First-principles data

With PBEsol, we obtain for NbNaSe2 (No. 194) a mass density of 5.696 g/cm^3, an average nearest-neighbor distance of 2.684 Å, a unit-cell edge length a of 3.518 Å, a cell parameter along the c axis of 14.89 Å and a mean distance between the selenium site and the 7 closest atoms of 2.833 Å. As measured, it has a = 3.476, c = 15.366 Å (diffraction).

With PET-OMAD-S (machine-learned potential), we obtain for Pd5Ca (No. 191) a softest optical mode frequency at q = 0 (negative if unstable) of 59.90 cm-1.

Calculations on ZrTi4Se10 (No. 164) with LDA (remark: doubtful: it includes the strain energy of another functional's geometry) yield an E_f of -1.18 eV atom⁻¹.

Calculations on Cu3Ir (No. 139) with r2SCAN (remark: doubtful: it includes the strain energy of another functional's geometry) yield an E_f of 0.15 eV atom⁻¹.

With CHGNet 0.3.0 (machine-learned potential), we obtain for cubic cesium germanium chloride a longitudinal sound speed in the polycrystalline material of 3.634 km s⁻¹, a S-wave velocity of the polycrystalline material of 1.766 km s⁻¹ and a Θ_D (elastic) of 188.7 K.

With HSE06@PBE, we obtain for LiGeNO (Pca21) (on the lattice of LiSiNO) a calculated lowest direct band-gap energy E_dir of 5.416 eV.

With WC, we obtain for cubic perovskite strontium titanate (+1% biaxial strain in the (001) plane, other dimensions held) a calculated lowest direct band-gap energy E_dir of 2.103 eV. As measured, unstrained SrTiO3 (cubic perovskite, Pm-3m) has a smallest direct gap of 3.77 eV (single crystal, 300 K, spectroscopic ellipsometry).

Calculations on CrY2CaO6 (No. 148) with LAK yield a cell volume per atom of 13.0 Å³/atom.

Calculations on gallium phosphate (No. 82) with PBE yield a calculated lowest direct band-gap energy E_dir of 5.125 eV. As measured, GaPO4 (P3121) has a band gap of 7.1 eV.

Calculations on CuMg7O8 (No. 10) with PET-OMat-S (machine-learned potential) yield a cell volume per atom of 9.7 Å³/atom.

Calculations on Ga4Se3S (P3m1) (-4.5% biaxial strain in the (0001) plane) with r2SCAN+D3(BJ) yield a strain along the (0001) plane normal of 2.315 %.

Calculations on AlPtCoTi (No. 47) with PBE yield a unit-cell edge length a of 3.369 Å, a b of 4.031 Å, a cell parameter along the c axis of 4.160 Å, a mass density of 9.665 g/cm^3, an average nearest-neighbor distance of 2.627 Å and a minimum first-shell distance around Ti of 2.627 Å.

With r2SCAN+rVV10, we obtain for ScAuTe2 (No. 164) a cell volume per atom of 25.6 Å³/atom.

Calculations on ZrHfCl8 (No. 3) (at 8 GPa) with PBE+D3(BJ) yield a unit-cell edge length a of 5.814 Å, a b of 6.662 Å, a cell parameter along the c axis of 5.763 Å, a mass density of 4.349 g/cm^3, an average nearest-neighbor distance of 2.354 Å and a minimum first-shell distance around Zr of 2.291 Å.

With LDA, we obtain for VZrF6 (No. 225) a Poisson's ratio (Hill) of 0.339.

Calculations on Al3YLa2O9 (No. 164) with vdW-DF-C09 (remark: doubtful: it includes the strain energy of another functional's geometry) yield an E_f of -3.57 eV atom⁻¹.

Calculations on cupric oxide (No. 131) (+1.5% biaxial strain in the (001) plane) with PBE yield a near-Fermi-level density of states (DOS, window half-width ≈ 0.2 eV) of 0.548 states/eV per atom, an average Fermi velocity of 3.018 10⁵ m/s and an energy relative to the unstrained structure of 1.450 meV per atom.

Calculations on SnGeC14 (P-4m2) (-1% biaxial strain in the (001) plane) with HSE06 yield a calculated bandgap of 2.59 eV.

Calculations on OsIrLi2O6 (No. 148) with SevenNet-0 (machine-learned potential) yield an E_f of -1.27 eV atom⁻¹.

With PBEsol, we obtain for C11b molybdenum digermanide (+1% biaxial strain in the (001) plane) a cell volume per atom of 15.1 Å³/atom. When unstrained MoGe2 (Pnma) is measured, the volume is 15.65 Å³/atom (diffraction).

Calculations on ReCrCa3Se7 (No. 107) with PBEsol yield a magnetic moment per atom of 0.29 μ_B/atom.

Calculations on NaSrGa6 (P4/mmm) with r2SCAN+D3(BJ) yield a near-Fermi-level density of states (DOS, window half-width ≈ 0.2 eV) of 0.390 states/eV per atom.

Calculations on Zr3GeO8 (No. 121) with rigid-ion Morse (force field) yield a cell volume per atom of 11.1 Å³/atom. Measurements on it find a volume of 10.91 Å³/atom (diffraction).

With PBE, we obtain for TiZrHf2O8 (No. 3) a CBM effective mass of 0.96 m_e.

Calculations on AuLiCl2 (No. 166) with HSE06+D4 yield a calculated bandgap of 2.26 eV.

Calculations on SRO (No. 74) with PBE yield a magnetic moment per atom of 0.37 μ_B/atom. In experiments on SrRuO3 (perovskite), the saturation moment per atom is 0.32 μB (approximate, ground state).

With PBE, we obtain for GaAlAs2 (Cm) a reciprocal of the direction-averaged inverse hole effective mass of 0.163 m_e.

Calculations on Cd4Te3Se (P-43m) with PET-OMat-S+D3(BJ) (machine-learned potential) yield a bulk modulus B of 43 GPa.

Calculations on Cs2PbSnBr2Cl4 (I4/mmm) with LDA yield a calculated lowest direct band-gap energy E_dir of 0.984 eV.

Calculations on scandium oxysulfide (No. 194) (+0.5% uniaxial strain along [1-100]) with HSEsol yield a calculated bandgap of 3.17 eV.

With HSE06, we obtain for c-zirconia (at 4 GPa) a calculated bandgap of 5.14 eV. In the lab, ZrO2 (cubic fluorite, Fm-3m) at ambient pressure shows a band gap of 5.8 eV (indirect).

Calculations on ScTaGa2 (Pmn21) (on the lattice of ScTaSn2) with PBEsol yield an average nearest-neighbor distance of 2.778 Å and a mean distance between the gallium site and the 9 closest atoms of 2.905 Å.